Simulation summary

[r²SCAN+rVV10] trigonal La2CaTe3 (P-3m1, no. 164): volume per atom = 33.2 Å3/atom
[r²SCAN] Rb2TiTeO6 (R3): volume per atom = 15.9 Å3/atom
[HSE] trigonal Na2Ba6Nb2O17P2 (P-3m1, no. 164): volume per atom = 14.8 Å3/atom [measured: volume 14.69 Å³/atom (diffraction)]
[r²SCAN] monoclinic Sn3Ru2La3 (C2/m, no. 12): volume per atom = 26.1 Å3/atom
[r²SCAN] monoclinic SnCu3P7 (P21/m, no. 11): volume per atom = 17.6 Å3/atom
[r²SCAN] monoclinic CuYTe2 (P2/m, no. 10): volume per atom = 28.1 Å3/atom
[r²SCAN+rVV10] monoclinic Rb2SiS3 (C2/m, no. 12): volume per atom = 29.0 Å3/atom [measured: volume 29.48 Å³/atom (296 K, diffraction)]
[r²SCAN] orthorhombic NbTiAs (Pnma, no. 62): volume per atom = 16.7 Å3/atom
[r²SCAN+rVV10] cubic Nb (Pm-3n, no. 223), ISPIN = 1: volume per atom = 18.4 Å3/atom [measured: Nb (Im-3m): volume 17.98 Å³/atom (diffraction)]
[r²SCAN+rVV10] trigonal La2PbBr2 (P-3m1, no. 164): volume per atom = 35.2 Å3/atom
[HSEsol] tetragonal AlMg2AgTe4 (I-42m, no. 121): volume per atom = 31.4 Å3/atom
[r²SCAN] CaIr4Zn8 (I4/mmm): volume per atom = 15.7 Å3/atom
[r²SCAN+rVV10] monoclinic TiPb3O5 (P21, no. 4): volume per atom = 17.2 Å3/atom
[r²SCAN] tetragonal Au5MgSr (I-4m2, no. 119): volume per atom = 20.2 Å3/atom
[r²SCAN] monoclinic Pb2TeO5 (C2/c, no. 15): volume per atom = 14.8 Å3/atom [measured: volume 14.66 Å³/atom (diffraction)]
[r²SCAN] monoclinic Zn7La8C8Sb (Cm, no. 8): volume per atom = 20.7 Å3/atom
[r²SCAN] Y7IrPd40Sn8 (I4/mmm): volume per atom = 17.8 Å3/atom
[r²SCAN] tetragonal Ag2RaS2 (I41/amd, no. 141): volume per atom = 28.6 Å3/atom
[r²SCAN+rVV10] orthorhombic PtCuSbS2 (Cmc21, no. 36): volume per atom = 18.9 Å3/atom
[r²SCAN] tetragonal Gd4Na5Si4O16F (I-4, no. 82): volume per atom = 12.4 Å3/atom
[DFT-LDA] hexagonal AlMo2Nb2C3 (P63/mmc, no. 194): volume per atom = 12.0 Å3/atom
[r²SCAN] rhombohedral Ag6CaSr8 (R-3, no. 148): volume per atom = 35.3 Å3/atom
[r²SCAN] cubic Al2Ni6Tb3 (Im-3m, no. 229): volume per atom = 15.9 Å3/atom
[r²SCAN+rVV10] rhombohedral Sb2TeSe2 (R3m, no. 160): volume per atom = 29.0 Å3/atom [measured: volume 28.79 Å³/atom (diffraction)]